EuZrS3 (Pnma): calculated and measured properties

Band gap. Measurements give 1.09 eV (optical gap, at an unstated temperature, by ultraviolet-visible-near-infrared spectroscopy). Calculations give 0.53 eV with HSE and 0.00 eV with r²SCAN.

Volume. Experiment gives 22.28 Å³/atom (296 K, diffraction). Calculations give 22.93 Å³/atom with r²SCAN and 23.55 Å³/atom with PBE+U.